Computed values

Q: What does HSE06 give for rhombohedral Si1 Zn2 in R-3m?
A: The formation energy per atom is 0.26 eV atom⁻¹.

Q: What does HSE06 give for tetragonal Cs2 I4 Se1 in I4/mmm (-2.4% (001) biaxial strain) (remark: without LO-TO splitting)?
A: The top zone-centre optical mode is 140 1/cm.

Task: estimate the r²SCAN result for trigonal C3 Ge1 Zr2 in P3m1.
Answer: direction-averaged hole mass m_h (harmonic mean) 1.170 m₀

Task: estimate the r²SCAN result for tetragonal Pd5 Sb1 Sc1 in P4/mmm.
Answer: volume per atom 17.1 Å^3/atom

Task: estimate the r²SCAN result for tetragonal Nb2 Pd1 in P4/nmm.
Answer: softest optical mode frequency at q = 0 (negative if unstable) 69.57 1/cm

Task: estimate the HSE06 result for Ba2SrCaS4 in P2/m (+2.25% uniaxial strain along [100]) (remark: without LO-TO splitting).
Answer: top zone-centre optical mode 249 1/cm

Task: estimate the r²SCAN result for tetragonal Bi1 Nd2 O2 in I4/mmm.
Answer: average DOS within approximately ±0.2 eV of the Fermi level 1.390 states/eV per atom, degree of spin polarisation around E_F 90.75 % and largest local magnetic moment (spin contribution) 2.999 μB

As measured, LiGaSe2 (I-42d) has a band gap of 3.4 eV (powder, optical band gap).
Task: estimate the HSE06 result for LiGaSe2 in I-42d.
Answer: computed bandgap 3.18 eV